DFT results

Formula	Space group	System	Theory	Result	experimental value
HfSSe	P2/m	-	PBE+D3(BJ)	a 5.958 Å; lattice parameter b 3.654 Å; c 6.322 Å; mass density 6.989 g/cc; mean nearest-neighbor separation 2.580 Å; β (conventional cell) 91.18 °	-
D022 NbPd3	I4/mmm	+0.8% biaxial strain in the (100) plane	DFT (PBE)	density of electronic states g(E) within roughly 0.2 eV on either side of the Fermi level 0.496 states/eV per atom; Fermi-surface average of vF 4.421 10⁵ m/s; E_strained − E_unstrained 1.288 meV/atom; half-trace of the in-plane stress tensor (compression negative) 1.706 GPa	-
rhombohedral ordered LiTa0.5Nb0.5O3	R-3	-2.4% equibiaxial strain in (0001)	PW91	computed minimum direct band gap 3.031 eV	-
fct PtCo	-	-	rSCAN	magnetic moment 1.22 μB/atom	net moment = 1.2 μB/atom
tetragonal lanthanum copper oxytelluride	P4/nmm	-	DFT (r2SCAN)	volume 20.4 Å^3/atom	-
BiSb3SeTe5	Cm	-	DFT (LDA)	volume 30.4 Å^3/atom	-
orthorhombic VWO4	Cmmm	-	PW91	density of electronic states g(E) within roughly 0.2 eV on either side of the Fermi level 0.426 states/eV per atom; spin polarisation of the electronic states near the Fermi level 62.67 %; largest single-site spin moment (m_max) 1.607 μB	-
orthorhombic Mo3NbS8	Pmm2	shear strain of +4.5% between the [100] and [001] directions	MS2	density of electronic states g(E) within roughly 0.4 eV on either side of the Fermi level 0.228 states/eV per atom	-